Simulation summary

[MEAM (force field)] hcp iridium (space group P63/mmc, hexagonal), at a pressure of 15 GPa: cell volume per atom = 13.7 Å³ per atom; vs expt.: Ir (Fm-3m) at ambient pressure: volume 14.15 Å³/atom (diffraction)
[LDA] Pt1 Ru1 (space group R-3m, rhombohedral), biaxially strained by +1% in the (0001) plane: theoretical VBM–CBM gap = 0.00 eV
[optB88-vdW] BAl3P2As2 (space group P3m1): theoretical minimum direct band gap = 0.644 eV
[PBE] GaGe (space group I-4m2), on the lattice of SnGe: DOS near EF (about ±0.2 eV) = 0.581 states/eV per atom
[HSE06@PBE] In3AlP2As2 (space group Cm), +1% biaxial strain in the (001) plane: theoretical VBM–CBM gap = 1.23 eV
[PBE+D3(BJ)] Cl2 Cu1 F2 Ga1 (space group P4mm, tetragonal): DOS near EF (about ±0.2 eV) = 0.217 states/eV per atom
[PBEsol] In1 N3 Sc1 Y1 (space group P3m1, trigonal): unit-cell edge length a = 3.319 angstrom, c = 7.942 angstrom, density = 6.371 g/cm^3, nearest-neighbor distance averaged over all atoms = 2.304 angstrom
[PBE0@PBE] 3R-tungsten disulphide: theoretical minimum direct band gap = 3.038 eV; vs expt.: smallest direct gap 2.06 eV (3R, 77 K, A exciton transition energy, exciton binding not added)
[GFN1-xTB (tight binding)] WMo2ReS8 (space group P-6m2), +1.2% biaxial strain in the (0001) plane (remark: doubtful: it relaxed to a cell whose proportions differ from the given one's by over 8%): DOS near EF (about ±0.4 eV) = 0.200 states/eV per atom, energy relative to the unstrained structure = 3.056 meV/atom, mean in-plane normal stress in the tension-positive convention = 2.343 GPa
[AM05] O8 Si3 Sn1 (space group Cmmm, orthorhombic), -0.8% axial strain in the [001] direction: theoretical minimum direct band gap = 3.595 eV
[GW (G₀W₀@PBEsol)] GeSi3O8 (space group C2), +1.6% biaxial strain in the (001) plane: theoretical VBM–CBM gap = 8.24 eV
[LDA] Ca1 O6 Pb1 Ti2 (space group P4/mmm, tetragonal), at a pressure of 8 GPa: theoretical minimum direct band gap = 2.110 eV
[MACE-MPA-0+D3(BJ) (machine-learned potential)] Mg4ZrSnO8 (space group P2/m): bulk modulus = 142 GPa
[PBE+D3(BJ)] Ga1 In1 S1 Se1 (space group P-6m2, hexagonal): directional harmonic mean hole mass ⟨1/mh*⟩⁻¹ = 0.363 m_0
[PBEsol] zinc-blende InP (space group F-43m): cell volume per atom = 25.3 Å³ per atom; vs expt.: volume 25.41 Å³/atom (diffraction)
[PBE0@PBE] Au1 O7 P2 Sb1 (space group C2, monoclinic): theoretical minimum direct band gap = 4.717 eV
[PBEsol] Ba2 O6 Ta1 V1 (space group P4/mmm, tetragonal): total magnetic moment per atom = 0.17 Bohr magnetons per atom
[PET-OMat-S (machine-learned potential)] Al1 N4 Sc2 Y1 (space group C2, monoclinic): highest zone-center phonon frequency of the computed cell = 665.5 cm^-1, total energy with respect to the Pmm2-ordered phase = -35.84 meV/atom
[r²SCAN] Ba3Sr2Mn5O15 (space group P-3m1): total magnetic moment per atom = 0.12 Bohr magnetons per atom
[PET-OMat-S (machine-learned potential)] 3C-SiC (space group F-43m), +1% biaxial strain in the (111) plane: cell volume per atom = 10.7 Å³ per atom; vs expt.: unstrained SiC (F-43m): volume 10.35 Å³/atom (diffraction)
[rev-vdW-DF2] Ge1 O4 W1 (space group P4/mmm, tetragonal): DOS near EF (about ±0.2 eV) = 0.535 states/eV per atom
[PBE] B2 Fe4 Ru1 Si1 (space group I4/mcm, tetragonal): highest spin moment of any atom = 1.850 μ_B
[LDA] B1 Ga1 P2 (space group P3m1, trigonal) (remark: doubtful: the gap is so narrow that the bands may be inverted): me* = 0.32 m_0
[PBEsol] O6 Ru1 Sr2 Ti1 (space group I4/m, tetragonal): ΔHf = -2.60 eV atom⁻¹
[PBE] Ba1 Bi1 Na1 O6 Zr1 (space group P4/nmm, tetragonal) (remark: doubtful): me* = 0.38 m_0
[PBE] Bi1 Li2 Nb1 O6 (space group R-3, rhombohedral), +3% strain along [0001], no Poisson relaxation: directional harmonic mean hole mass ⟨1/mh*⟩⁻¹ = 2.280 m_0
[HSE03] Ba1 Bi1 Hf1 Na1 O6 (space group F-43m, cubic): theoretical VBM–CBM gap = 2.88 eV
[PBE0+D3(BJ)] Ba2ZrTiO6 (space group Fm-3m), +1.5% uniaxial strain along [110]: theoretical minimum direct band gap = 4.584 eV
[RPBE] indium monosulfide (InS) (space group Pnma, orthorhombic) (remark: doubtful: it includes the strain energy of another functional's geometry): relative energy vs. the Pnnm polymorph = 122.3 meV/atom
[LDA] Cd1 Te3 Zn2 (space group P3m1, trigonal), -1% axial strain in the [1-100] direction: theoretical minimum direct band gap = 0.878 eV
[PBEsol] C3 Ga1 In1 N6 (space group R3c, rhombohedral): unit-cell edge length a = 5.856 angstrom, c = 28.30 angstrom, density = 3.611 g/cm^3, nearest-neighbor distance averaged over all atoms = 1.389 angstrom
[PBE] Al1 Cu1 P2 Zn1 (space group Pmmm, orthorhombic), keeping the CuZnAlAs2 lattice: N(EF) = 0.471 states/eV per atom